Crystal; Symmetry; Case; experimental value; Functional; Result
Pb5SSe4; I4/mmm; -2.25% biaxial strain in the (110) plane; -; GGA-PBEsol; "unit-cell parameter a 4.249 angstrom; c-axis lattice parameter 29.63 angstrom; volumetric mass density 8.593 g/cm3; average nearest-neighbor distance 2.940 angstrom; shortest Pb–neighbor distance in the first coordination shell 2.890 angstrom; largest Pb–ligand distance in the first coordination shell 3.045 angstrom"
SrZrRu6Si4; #191; pressure: 2 GPa; -; GGA-PBEsol; "unit-cell parameter a 5.462 angstrom; c-axis lattice parameter 7.222 angstrom; volumetric mass density 7.989 g/cm3; average nearest-neighbor distance 2.508 angstrom; shortest Ru–neighbor distance in the first coordination shell 2.367 angstrom; largest Ru–ligand distance in the first coordination shell 2.731 angstrom"
Ni; -; NSP calculation; "Ni (Fm-3m): a = 3.52 Å; Ni (fcc, Fm-3m): density = 8880 kg/m³"; GGA-PBE; "unit-cell parameter a 3.511 angstrom; volumetric mass density 9.010 g/cm3; average nearest-neighbor distance 2.482 angstrom"
ZnGeO3 ilmenite; -; -; a = 4.957, c = 13.86 Å (ilmenite type, high-pressure phase); GGA-PBE; "unit-cell parameter a 5.043 angstrom; c-axis lattice parameter 14.08 angstrom; volumetric mass density 5.974 g/cm3; average nearest-neighbor distance 1.925 angstrom"
GeSi3O8; #156; -; -; r²SCAN; "unit-cell parameter a 5.321 angstrom; c-axis lattice parameter 8.712 angstrom; volumetric mass density 2.215 g/cm3; average nearest-neighbor distance 1.611 angstrom"
Mo4STe7; #8; (001) in-plane biaxial strain of -1%; -; rev-vdW-DF2; "unit-cell parameter a 28.31 angstrom; b 3.451 angstrom; c-axis lattice parameter 6.050 angstrom; volumetric mass density 7.518 g/cm3; average nearest-neighbor distance 2.648 angstrom; shortest Te–neighbor distance in the first coordination shell 2.714 angstrom"
ThSbTe; #129; (001) in-plane biaxial strain of +1.5%; -; r²SCAN; "unit-cell parameter a 4.517 angstrom; c-axis lattice parameter 9.062 angstrom; volumetric mass density 8.648 g/cm3; average nearest-neighbor distance 3.270 angstrom; shortest Te–neighbor distance in the first coordination shell 3.336 angstrom; largest Te–ligand distance in the first coordination shell 3.338 angstrom"
In2GaAlSb4; #156; (0001) in-plane biaxial strain of +1.2%; -; GGA-PBEsol; "unit-cell parameter a 4.517 angstrom; c-axis lattice parameter 14.61 angstrom; volumetric mass density 5.234 g/cm3; average nearest-neighbor distance 2.727 angstrom; shortest Ga–neighbor distance in the first coordination shell 2.664 angstrom; largest Ga–ligand distance in the first coordination shell 2.725 angstrom"
ZrTaC2; #166; -; -; r²SCAN; "unit-cell parameter a 3.232 angstrom; c-axis lattice parameter 15.93 angstrom; volumetric mass density 10.24 g/cm3; average nearest-neighbor distance 2.269 angstrom"
MoReS4; #160; pressure: 3 GPa; -; r²SCAN+D3(BJ); "unit-cell parameter a 3.174 angstrom; c-axis lattice parameter 34.94 angstrom; volumetric mass density 6.707 g/cm3; average nearest-neighbor distance 2.386 angstrom; shortest S–neighbor distance in the first coordination shell 2.372 angstrom; largest S–ligand distance in the first coordination shell 2.399 angstrom"
Sr2Tl2NP; #47; pressure: 1 GPa; -; r²SCAN; "unit-cell parameter a 4.521 angstrom; b 4.950 angstrom; c-axis lattice parameter 7.335 angstrom; volumetric mass density 6.363 g/cm3; average nearest-neighbor distance 2.572 angstrom; shortest Sr–neighbor distance in the first coordination shell 2.979 angstrom"
Sn3Si2C3; Amm2; -; -; GGA-PBE; "unit-cell parameter a 3.422 angstrom; b 6.213 angstrom; c-axis lattice parameter 13.95 angstrom; volumetric mass density 5.020 g/cm3; average nearest-neighbor distance 2.007 angstrom; shortest Si–neighbor distance in the first coordination shell 2.140 angstrom"
KLaSn2O6; #123; -; -; LDA; "unit-cell parameter a 4.008 angstrom; c-axis lattice parameter 8.105 angstrom; volumetric mass density 6.523 g/cm3; average nearest-neighbor distance 2.164 angstrom; shortest K–neighbor distance in the first coordination shell 2.834 angstrom; largest K–ligand distance in the first coordination shell 3.048 angstrom"
ZrWO5; #6; (100) in-plane biaxial strain of -3%; -; GGA-PBEsol; "unit-cell parameter a 3.935 angstrom; b 3.667 angstrom; c-axis lattice parameter 6.359 angstrom; volumetric mass density 6.466 g/cm3; average nearest-neighbor distance 1.873 angstrom; shortest O–neighbor distance in the first coordination shell 1.776 angstrom"
Zr3Si3N8; #146; (0001) in-plane biaxial strain of -1.5%; -; GGA-PBEsol; "unit-cell parameter a 9.048 angstrom; c-axis lattice parameter 6.755 angstrom; volumetric mass density 4.888 g/cm3; average nearest-neighbor distance 1.806 angstrom; shortest Zr–neighbor distance in the first coordination shell 1.980 angstrom; largest Zr–ligand distance in the first coordination shell 2.238 angstrom"
Ba3NiO4F; #140; -; -; PBE+U; "unit-cell parameter a 7.261 angstrom; c-axis lattice parameter 11.77 angstrom"
cementite-type Pd3P; -; uniaxially strained by -1.6% along [010]; "Pd3P (Pnma): a = 5.971, b = 7.445, c = 5.166 Å (diffraction, on the paper's own axes); unstrained Pd3P (Pnma): density = 10.275 g/cm³ (x-ray)"; r²SCAN; "unit-cell parameter a 6.088 angstrom; b 7.363 angstrom; c-axis lattice parameter 5.222 angstrom; volumetric mass density 9.937 g/cm3; average nearest-neighbor distance 2.329 angstrom; shortest Pd–neighbor distance in the first coordination shell 2.317 angstrom"
FePdAs2Se2; P21; -; -; GGA-PBEsol; "unit-cell parameter a 5.850 angstrom; b 5.846 angstrom; c-axis lattice parameter 5.867 angstrom; volumetric mass density 7.781 g/cm3; average nearest-neighbor distance 2.356 angstrom; β (conventional cell) 90.54 deg"
IrCo2Ga3; #123; pressure: 6 GPa; -; GGA-PBEsol; "unit-cell parameter a 2.898 angstrom; c-axis lattice parameter 8.532 angstrom; volumetric mass density 12.03 g/cm3; average nearest-neighbor distance 2.471 angstrom; shortest Ga–neighbor distance in the first coordination shell 2.445 angstrom; largest Ga–ligand distance in the first coordination shell 3.138 angstrom"
ZrNiGe2; Pmn21; +1.5% biaxial strain in the (001) plane; -; GGA-PBE; "unit-cell parameter a 4.007 angstrom; b 6.185 angstrom; c-axis lattice parameter 5.446 angstrom; volumetric mass density 7.262 g/cm3; average nearest-neighbor distance 2.516 angstrom; shortest Ni–neighbor distance in the first coordination shell 2.451 angstrom"
Sc2InN3; #164; pressure: 1.5 GPa; -; GGA-PBE; "unit-cell parameter a 3.247 angstrom; c-axis lattice parameter 7.848 angstrom; volumetric mass density 5.720 g/cm3; average nearest-neighbor distance 2.267 angstrom; shortest N–neighbor distance in the first coordination shell 2.249 angstrom; largest N–ligand distance in the first coordination shell 2.330 angstrom"
PbC2O4; #2; (001) in-plane biaxial strain of +0.5%; -; rev-vdW-DF2; "unit-cell parameter a 5.561 angstrom; b 5.695 angstrom; c-axis lattice parameter 6.808 angstrom; volumetric mass density 5.299 g/cm3; average nearest-neighbor distance 1.440 angstrom; shortest C–neighbor distance in the first coordination shell 1.260 angstrom"
Ta2O5; #65; (001) in-plane biaxial strain of +4.5%; unstrained Ta2O5 (rhombic): density = 8.2 g/cm³; GGA-PBE; "unit-cell parameter a 4.045 angstrom; b 13.74 angstrom; c-axis lattice parameter 3.872 angstrom; volumetric mass density 6.819 g/cm3; average nearest-neighbor distance 1.989 angstrom; shortest O–neighbor distance in the first coordination shell 1.937 angstrom"
TaNbC2; P-6m2; -2.4% biaxial strain in the (0001) plane; -; LDA; "unit-cell parameter a 2.936 angstrom; c-axis lattice parameter 5.744 angstrom; volumetric mass density 11.54 g/cm3; average nearest-neighbor distance 2.220 angstrom; shortest Nb–neighbor distance in the first coordination shell 2.226 angstrom; largest Nb–ligand distance in the first coordination shell 2.226 angstrom"